Q: What does DD-RSH-CAM give for MgTaVO2F8 (space group Cm)?
A: The calculated band gap Eg is 7.90 eV.

Task: estimate the TPSS result for Cu1 Ir2 Nb1 (space group No. 123).
Answer: calculated band gap Eg 0.00 eV

Task: estimate the rVV10 result for Br2 Pt1 S1 (space group No. 11) (-1% biaxial strain in the (100) plane).
Answer: calculated band gap Eg 1.09 eV

Task: estimate the HSE06 result for As3 Ga4 P1 (space group No. 121).
Answer: calculated band gap Eg 1.71 eV
In experiments on As3 Ga4 P1 (alloy, F-43m), the band gap is 1.72 eV (film, photoluminescence).

Q: What does PBEsol give for Al3 In1 P4 (space group No. 160) (on the lattice of InAl3As4)?
A: The calculated band gap Eg is 1.34 eV.

Task: estimate the HISS result for Cu1 N1 Zr2 (space group No. 166).
Answer: calculated band gap Eg 0.00 eV

Task: estimate the PBEsol result for Cd1 Hg1 S2 (space group No. 115) (4 + 4 superlattice) (remark: doubtful: the gap is so narrow that the bands may be crossed or inverted).
Answer: calculated band gap Eg 0.07 eV

Task: estimate the HSEsol result for Ca1 Cl6 Ge1 Na2 (space group No. 146) (at 1 GPa).
Answer: calculated band gap Eg 4.99 eV

Task: estimate the LDA+SOC result for Cs2 Mg1 Pb1 Se4 (space group No. 121) (on the lattice of Cs2MgPbTe4).
Answer: calculated band gap Eg 0.92 eV

Q: What does HSE06 give for monocalcium aluminate (space group No. 11) (+1.2% uniaxial strain along [100])?
A: The calculated band gap Eg is 6.87 eV.

Task: estimate the GW (G0W0@r2SCAN) result for lanthanum oxybromide (space group No. 129).
Answer: calculated band gap Eg 6.90 eV
When LaOBr (P4/nmm) is measured, the optical gap is 5.35 eV (powder, diffuse reflectance edge).

Q: What does HSE06 give for Al1 As1 Se1 Zn1 (space group No. 160)?
A: The calculated band gap Eg is 2.44 eV.